DFT results

Crystal & Symmetry & Case & Theory & Result & measured \\
\hline
ZnAl2GeN4 & I-42m & - & hybrid DFT (HSE06) & theoretical least direct gap 4.27 eV & - \\
CdZnSi2P4 & I-4 & - & hybrid DFT (HSE06) & theoretical least direct gap 2.12 eV; density 3.69 g/cm³; energy above competing phases 11 meV/atom & - \\
zinc-blende AlP & F-43m & start: r²SCAN & G0W0@r²SCAN & least direct gap by G0W0 from r2SCAN 4.46 eV; excess of the least direct gap over the band gap by G0W0 from r2SCAN 1.81 eV & smallest direct gap 3.6 eV (cubic, 4.2 K, at Γ point) \\
Ba2TeI2 & P-3m1 & - & r²SCAN+rVV10 & bulk modulus 16 GPa & - \\
Sc6OsSb2 & P-62m & - & the Boltzmann equation for a metal (on r²SCAN's electron-phonon coupling, with PBEsol's spin-orbit correction) & mean free path of electrons at 300 K in r2SCAN, with any correction for spin-orbit coupling 1.2 nm; phonon-limited resistivity at 300 K in r2SCAN, with any correction for spin-orbit coupling 256.60 μΩ cm; resistivity at 300 K of a square wire 8 nm wide in r2SCAN, with any correction for spin-orbit coupling 213.5 μΩ cm; Drude lifetime of the electrons at 300 K 4.87 fs; ratio of the highest to the lowest resistivity by direction in r2SCAN, with any correction for spin-orbit coupling 1.55; phonon-limited resistivity at 300 K along the best direction in r2SCAN, with any correction for spin-orbit coupling 196.19 μΩ cm & - \\
ThGeSe & I4/mmm & - & anisotropic Eliashberg theory in PBEsol & superconducting temperature by anisotropic Eliashberg theory 1.4 K & - \\
ZnNiGe2O6 & C2/c & - & r²SCAN+U & volume 11.0 Å³/atom & - \\
RbThF5 & Pbcm & - & hybrid DFT (HSE06) & theoretical least direct gap 9.00 eV & - \\
CrNbO4 & C2/m & - & hybrid DFT (HSE06) & theoretical least direct gap 4.02 eV; theoretical band gap with spin-orbit coupling 3.90 eV & CrNbO4 (alloy, P42/mnm): band gap 2.39 eV (UV-vis diffuse reflectance) \\
Zr4NiZn & P4/mcc & - & DFT (r2SCAN) & bulk modulus 112 GPa & - \\
Rb2OsO2F4 & C2/m & (100) surface plane & r²SCAN+rVV10 & surface energy 0.34 J/m2 & - \\
Er2Ni2Sn & P4/mbm & - & linear response in r²SCAN & electron-phonon coupling λ 0.386 & - \\
InAs3Se6 & P2_1/m & - & AMSET (on HSE06's bands) & mobility of electrons in the photodiode 44.3 cm²/(V s); mobility of holes in the photodiode 15.3 cm²/(V s) & - \\
ZnAlPSe & R3m & - & hybrid DFT (HSE06) & lattice thermal conductivity along a at 300 K by the Boltzmann equation in HSE06 26.61 W/(m K); lattice thermal conductivity along b at 300 K by the Boltzmann equation in HSE06 26.61 W/(m K); lattice thermal conductivity along c at 300 K by the Boltzmann equation in HSE06 20.19 W/(m K); free path beyond which half of the heat is carried at 300 K by the Boltzmann equation in HSE06 143.7 nm; mean lattice thermal conductivity with one isotope of each element at 300 K by the Boltzmann equation in HSE06 25.81 W/(m K); share of the heat-carrying phonons' scattering that is by four-phonon collisions at 300 K by the Boltzmann equation in HSE06 12.0 % & - \\
tetragonal Mo5Si3 & I4/mcm & - & DFT (r2SCAN) & root-mean-square Fermi velocity 3.62 10⁵ m/s; plasma frequency along a 3.51 eV; plasma frequency along b 3.51 eV; plasma frequency along c 3.21 eV & - \\
Ga2Te5 & I4/m & temperature: 300 & Boltzmann equation in the hybrid HSE06 & mean lattice thermal conductivity at 300 K by the Boltzmann equation in HSE06 2.21 W/(m K); lattice thermal conductivity in its worst direction at 300 K by the Boltzmann equation in HSE06 1.72 W/(m K); ratio of the best direction's lattice thermal conductivity to the worst's at 300 K by the Boltzmann equation in HSE06 1.87; mean width of the phonons, as a share of their frequency, at 300 K by the Boltzmann equation in HSE06 1.78 %; share of the lattice thermal conductivity that is tunnelling between modes at 300 K by the Boltzmann equation in HSE06 2.95 % & - \\
Mg3MoN4 & Pmn2_1 & temperature: 300, grain: 20, mass of: Mg, mass: 65.4 & Boltzmann equation in r²SCAN, with Mg's mass set to 65.4 & share of the lattice thermal conductivity that is tunnelling between modes at 300 K by the Boltzmann equation in r2SCAN, with one element's mass changed 1.00 %; share of the heat-carrying phonons' scattering that is by four-phonon collisions at 300 K by the Boltzmann equation in r2SCAN, with one element's mass changed 3.0 %; free path beyond which half of the heat is carried at 300 K by the Boltzmann equation in r2SCAN, with one element's mass changed 166.8 nm; lattice thermal conductivity along a at 300 K by the Boltzmann equation in r2SCAN, with one element's mass changed 32.75 W/(m K); lattice thermal conductivity along b at 300 K by the Boltzmann equation in r2SCAN, with one element's mass changed 28.51 W/(m K); lattice thermal conductivity along c at 300 K by the Boltzmann equation in r2SCAN, with one element's mass changed 33.74 W/(m K) & - \\
ScGeTe4 & P-1 & - & r²SCAN+D4 & volume 34.9 Å³/atom & - \\
half-Heusler MgNiSb & F-43m & wavelength: 555, thickness: 200 & DFT-PBEsol & yellowness b* -28; chroma C* 31; share of sunlight that a flat surface absorbs 45 %; transmittance of daylight through a film 200 nm thick 3 %; width of the hyperbolic range of photon energy 0.00 eV; contrast of the reflectance between polarisations at 555 nm 0 points & - \\
YMoB4 & Pbam & - & Meep, on r²SCAN+rVV10 with the gap of HSE06 & efficiency of a flat lens's zone at 365 nm 14 % & - \\
Ca3PbSe4 & Pm-3m & - & r²SCAN+rVV10 & volume 26.7 Å³/atom & - \\
Ba2ZnTeO6 & R-3m & - & HSEsol & magnetic moment 0.00 μB/atom & - \\
geikielite (MgTiO3) & R-3 & - & DFT (r2SCAN) & bulk modulus 179 GPa & bulk modulus 161 GPa (single crystal, high-pressure single-crystal X-ray diffraction) \\
Ho5AsS5 & C2/m & - & phonons alone in r²SCAN, at 300 K & mean free path of electrons at 300 K in r2SCAN, with any correction for spin-orbit coupling 10.0 nm; phonon-limited resistivity at 300 K in r2SCAN, with any correction for spin-orbit coupling 24.47 μΩ cm & - \\